Simulation summary

Crystal  Symmetry  Case  Theory  Remark  Result  experiment
CdZn4Te5  I-4m2  +1% uniaxial strain along [001]  DFT (PBE)  -  effective mass of electrons 0.09 m₀  -
Cd2HgTe3  P3m1  -  DFT (r2SCAN)  -  lattice parameter along the a axis 4.645 Å; length of lattice vector c 11.35 Å; calculated density 6.326 g/cm^3; average nearest-neighbor distance ⟨dNN⟩ 2.841 Å; shortest Hg–neighbor distance in the first coordination shell 2.846 Å; maximum first-shell Hg–neighbour separation r_max 2.847 Å  -
wurtzite aluminium phosphide  P63mc  -  HSE06@PBE  -  calculated Eg^dir 3.150 eV  AlP (zincblende, F-43m): smallest direct gap 3.58 eV (300 K)
delta-Al3Pd2  -  -  DFT (PBEsol)  doubtful: it includes the strain energy of another functional's geometry  ΔEf -0.8 eV/atom  -
Pt4NiAl5  P3m1  -  SevenNet-l3i5 (machine-learned potential)  -  lowest zone-center optical phonon frequency (negative if imaginary) 53.51 cm-1  -
L12 Ni3Ge  Pm-3m  at 8 GPa  DFT (PBEsol)  -  lowest zone-center optical phonon frequency (negative if imaginary) 186.7 cm-1  -
Fe5Co4Pd  P4/mmm  +1% biaxial strain in the (001) plane, other dimensions held  DFT (PBEsol)  -  net magnetic moment μ 2.1 Bohr magnetons per atom  -
AlBN2  P3m1  -  DFT (PBE)  -  Debye temperature from elastic constants 1076 K  -
Mo2SSe3  P-6m2  biaxially strained by +1.5% in the (0001) plane  PBE+D3(BJ)  -  direction-averaged hole mass mh (harmonic mean) 0.937 m₀; strain energy Es 5.977 meV per atom; mean in-plane stress (negative in compression) 3.375 GPa  -
chromium(VI) oxide (CrO3)  Ama2  uniaxial [100] strain of +2%  PBE+D3(BJ)  -  volume per atom 15 Å³/atom  unstrained CrO3 (Ama2): volume 14.71 Å³/atom (diffraction)
SiGe  R-3m  uniaxial [11-20] strain of -2%  PET-OMat-S (machine-learned potential)  -  volume per atom 22 Å³/atom  -
eta-Cu2In  -  -  DFT-LDA  -  mean density of states in a window of roughly ±0.2 eV centred on EF 0.197 states/eV per atom  -